Computed values

Q: What does PBEsol give for RuAl$_{2}$ (Fddd) ((001) plane strained biaxially by +2%)?
A: The volume is 14.1 Å³/atom.

Q: What does LDA give for MgScIr$_{4}$ (F$\bar{4}$3m)?
A: The density of states within about 0.2 eV of the Fermi level is 0.869 states/eV per atom, the shear modulus (Hill average) is 94.86 GPa, the Young's modulus (Hill average) is 252.5 GPa, the elastic constant C11 is 334.7 GPa, the elastic constant C12 is 205.9 GPa and the elastic constant C44 is 123.0 GPa.

Q: What does PBEsol give for AlGaN$_{2}$ (P3m1) (P3m1 atomic arrangement with 38% mixed pairs)?
A: The energy relative to the P3m1 order with 25% unlike pairs is 0.716 meV/atom.

Task: estimate the r2SCAN result for YNi2Zn (Pmma).
Answer: volume 15.9 Å³/atom

Task: estimate the MACE-MPA-0 (machine-learned potential) result for Al$_{2}$Si$_{2}$O$_{7}$ (P2$_{1}$/c).
Answer: bulk modulus 135 GPa

Q: What does v2-sregTM give for NaAlSiSe$_{4}$ (I$\bar{4}$) (lattice fixed to that of AgAlSiSe$_{4}$)?
A: The hole mass (harmonic mean over directions) is 1.348 m_e.

Task: estimate the PET-OMat-S (machine-learned potential) result for BaPt (P6$_{3}$/mmc).
Answer: bulk modulus 43 GPa

Task: estimate the HSE06+D3(BJ) result for W2SnS6 (P3m1) (-3% biaxial strain in the (0001) plane).
Answer: theoretical band gap 0.46 eV

Task: estimate the LDA result for ScCoC (P4$_{2}$/mmc) (collinear AFM, moments changing sign from one (110) plane to the next).
Answer: density of states within about 0.4 eV of the Fermi level 0.686 states/eV per atom

Q: What does r2SCAN+rVV10 give for SnI$_{2}$ (Pnma)?
A: The volume is 39.6 Å³/atom.

Q: What does revTPSS give for MoPt$_{12}$ (Im$\bar{3}$)?
A: The density of states within about 0.4 eV of the Fermi level is 1.082 states/eV per atom.

Q: What does HSE06 give for Ti2TaMoC3 (P-1) (-1% biaxial strain in the (010) plane)?
A: The density of states within about 0.4 eV of the Fermi level is 0.320 states/eV per atom, the energy relative to the unstrained cell is 3.648 meV/atom and the mean in-plane stress, positive in tension is -5.053 GPa.

Q: What does r2SCAN give for SrLi2Ni (Cmcm)?
A: The theoretical band gap is 0.00 eV.

Task: estimate the MACE-MPA-0 (machine-learned potential) result for Pt$_{4}$Cu$_{3}$AgAs$_{8}$ (P$\bar{3}$m1) (remark: without LO-TO splitting).
Answer: highest zone-center phonon 226 cm-1

Q: What does rVV10 give for C$_{6}$H$_{12}$ (P2$_{1}$/c) (under 3 GPa pressure)?
A: The volume is 6.3 Å³/atom.
In experiments on C6H12 (P21/c) at ambient pressure, the volume is 8.02 Å³/atom (110 K, diffraction).

Task: estimate the PBEsol result for TeSe$_{3}$O (P1) ([010] axis strained uniaxially by +4.5%).
Answer: longest distance from O to its first shell of neighbours 2.132 Å and mean transverse strain -0.582 %

Task: estimate the HISS result for Fe4ZnGa3 (R-3m) (-2.4% uniaxial strain along [1-100]).
Answer: density of states within about 0.2 eV of the Fermi level 0.200 states/eV per atom, spin polarisation near the Fermi level -19.32 % and largest spin moment on one atom 2.741 μB

Task: estimate the PET-OMat-S (machine-learned potential) result for TiIrCuIn (F$\bar{4}$3m) (lattice fixed to that of ZrIrCuIn).
Answer: bulk modulus 103 GPa

Q: What does EAM (force field) give for ZrAu$_{8}$ (I4/mmm)?
A: The lowest optical phonon at the zone centre (negative if imaginary) is 54.94 cm⁻¹.

Task: estimate the PET-OMat-S (machine-learned potential) result for Cs2CdAsH (P21/m).
Answer: bulk modulus 13 GPa

Q: What does SCAN give for GaBN2 (P3m1) (+2% biaxial strain in the (0001) plane)?
A: The volume is 9.1 Å³/atom.

Task: estimate the r2SCAN+rVV10 result for SnGe$_{11}$Si$_{2}$ (R3m) (remark: doubtful: it includes the strain energy of another functional's geometry).
Answer: formation energy 0.04 eV/atom

Task: estimate the r2SCAN result for Pt6ZnSb (P4/mmm) (+2.4% biaxial strain in the (001) plane).
Answer: lattice constant a 4.063 Å, lattice constant c 7.713 Å, density 17.70 g/cm³, mean distance to the nearest neighbour 2.777 Å, shortest distance from Zn to its first shell of neighbours 2.753 Å and longest distance from Zn to its first shell of neighbours 2.873 Å

Task: estimate the r2SCAN result for FeCu4CoAl6 (Amm2).
Answer: density of states within about 0.4 eV of the Fermi level 0.403 states/eV per atom